DFT results

Ga4 Ru4 Sc1 (I4/mmm, tetragonal) by r2SCAN meta-GGA -> K0 160 GPa
Pt2Ga2O7 (P2/m) by r2SCAN meta-GGA -> E_f -1.3 eV per atom
As1 Cu1 Ho1 O1 (P4/nmm, tetragonal) by r²SCAN, for the best-conducting or the mean polarisation -> lowest plasmon excitation energy (polarization-averaged or polarized along the best-conducting direction) 1.86 eV
O6 Ti2 Zr1 (P1, triclinic) by r²SCAN+rVV10 -> elastic shear modulus 55 GPa, Young's modulus (Y) 147 GPa
Cu1 Ni6 O12 (Imm2, orthorhombic) by r2SCAN meta-GGA -> magnetic moment per atom 0.1 μB/atom
Sc3HfN4 (I4/mmm) by r2SCAN meta-GGA -> elastic shear modulus 183 GPa, Young's modulus (Y) 434 GPa
calcium metatantalate (P-31m, trigonal) by HSE06 hybrid DFT -> cell volume per atom 13 Å3/atom [observed: CaTa2O6 (Pnma): volume = 12.41 Å³/atom (diffraction)]
Be4 Si1 (I4/m, tetragonal) by r2SCAN meta-GGA -> E_f 0.3 eV per atom
CuAu3Ga2Al2Te8 (P-4), temperature: 300 by Boltzmann equation in r²SCAN -> BTE-calculated mean phonon thermal conductivity κph at room temperature using the r²SCAN functional 0.39 W/m-K, average frequency-normalised phonon linewidth at room temperature (Boltzmann transport, r2SCAN) 7.07 %
cadmium carbodiimide (P6_3/mmc, hexagonal) by r²SCAN+D4 -> density 4.85 g/cm^3, energy above the convex hull of competing phases 8 meV/atom
cubic spinel zinc aluminum sulfide by r2SCAN meta-GGA -> electronic dielectric permittivity εel (r2SCAN meta-GGA) 5.80
MgCuAs (P4/nmm) by r2SCAN meta-GGA -> density 5.50 g/cm^3, energy above the convex hull of competing phases 22 meV/atom, E_coh per atom 3.25 eV per atom
RnF2 (P63/mmc) by HSE06+D3 -> cell volume per atom 26 Å3/atom
In3 Li1 Se4 (Pm-3m, cubic) by linear response in r²SCAN -> electron-phonon coupling constant λ 0.54
Al6 Mg5 O14 (P1, triclinic) by r2SCAN meta-GGA -> cell volume per atom 9 Å3/atom
Na1 O3 Sc2 (P-3m1, trigonal), spin-orbit: if heavy by r2SCAN meta-GGA -> ω_log (r2SCAN, with any SOC correction) 24.0 meV, clean-limit London penetration depth (r2SCAN, with any spin-orbit correction) 79 nm, clean-limit coherence length (r2SCAN, with any SOC correction) 26 nm, superconducting gap variation across the Fermi surface (r2SCAN, SOC-corrected where applicable) 52 %, λ × mean-squared phonon energy from r2SCAN (SOC correction included, if any) 787 meV²
Nb7O12F9 (R-3) by r2SCAN meta-GGA (remark: the magnetic order is undecided) -> magnetic moment per atom 0.1 μB/atom
Ba2 Ge4 Mg3 Pb2 S16 Tl2 (I-42d, tetragonal), temperature: 300 by r2SCAN meta-GGA -> c-axis lattice thermal conductivity at room temperature from the Boltzmann transport equation with r2SCAN 0.33 W/m-K
cadmium difluoride (P4_2/mnm, tetragonal) by r2SCAN meta-GGA -> E_f -2.5 eV per atom [observed: CdF2 (C1 (fluorite), Fm-3m): formation enthalpy = -700.4 kJ/mol (298.15 K)]
NaMn2Ge2 (I4/mmm) by r2SCAN meta-GGA -> magnetic moment per atom 0.0 μB/atom
Ge1 In1 Li2 N1 O3 (Pmn2_1, orthorhombic) by HSE06 hybrid DFT -> E_f -1.4 eV per atom
wurtzite AlN (P63mc) by r2SCAN meta-GGA -> density 3.27 g/cm^3, energy above the convex hull of competing phases -1623 meV/atom, E_coh per atom 5.82 eV per atom [observed: density = 3.23 g/cm³ (298 K), cohesive energy = 1113 kJ/mol (heats of formation)]
K3 Sb1 Te3 (P2_13, cubic) by r²SCAN+rVV10 -> pressure derivative of the average refractive index (dn/dP) 97.84 10⁻³ per GPa, max. stress optical coefficient (SOC) 52.01 per TPa, maximum acousto-optical figure of merit n⁶p²/(ρv³) for longitudinal sound waves 226.52 10⁻¹⁵ s³/kg, highest value of the Brillouin figure n⁷p²/(ρv) 1312 10⁻⁹ m² s/kg
perovskite zinc metagermanate (Pnma, orthorhombic) by r2SCAN meta-GGA -> K0 233 GPa
H5 Hf4 N1 (R3m, rhombohedral) by r2SCAN meta-GGA -> density 12.24 g/cm^3, energy above the convex hull of competing phases 9 meV/atom, E_coh per atom 5.00 eV per atom, density of states at the Fermi energy 0.24 per eV per atom
Ge3 N5 Nb1 (P-3m1, trigonal) by r2SCAN meta-GGA (remark: only rough, in a semimetal) -> second-largest principal plasma energy ħω_p as a fraction of the largest 0.99
Ac2BiO2 (Cmce), temperature: 300, bands: hse06 by Boltzmann transport with scattering in proportion to the density of states (r²SCAN's bands fitted to HSE06's, with spin-orbit coupling) -> undoped Seebeck coefficient at room temperature (scattering rate proportional to the DOS) 252 μV/K
TeSeO4 (Pnma) by HSE06 hybrid DFT -> E_f -0.8 eV per atom
gallium antimonate (P-42_1m, tetragonal) by r2SCAN meta-GGA -> E_f -1.8 eV per atom
Al2 C1 S1 (I-42d, tetragonal) by r2SCAN meta-GGA -> theoretical direct band gap 2.07 eV
Ge4 Si3 Sn1 (I-42m, tetragonal) by r2SCAN meta-GGA -> K0 75 GPa
K1 Mn3 (P6_3/mmc, hexagonal) by r²SCAN, harmonic -> minimum optical phonon frequency at q = 0 (r2SCAN, imaginary given as negative) 32 cm-1, r2SCAN maximum zone-center phonon frequency without the nonanalytic correction 226 cm-1, lowest wavenumber of the cell-doubling phonons calculated with r2SCAN (negative if imaginary) 13 cm-1, frequency of the leading phonon instability in r²SCAN (negative, 0 if no mode is unstable) 0 cm-1, maximum phonon energy ħω_max (r²SCAN) 226 cm-1, centre of gravity of the r²SCAN vibrational density of states 118 cm-1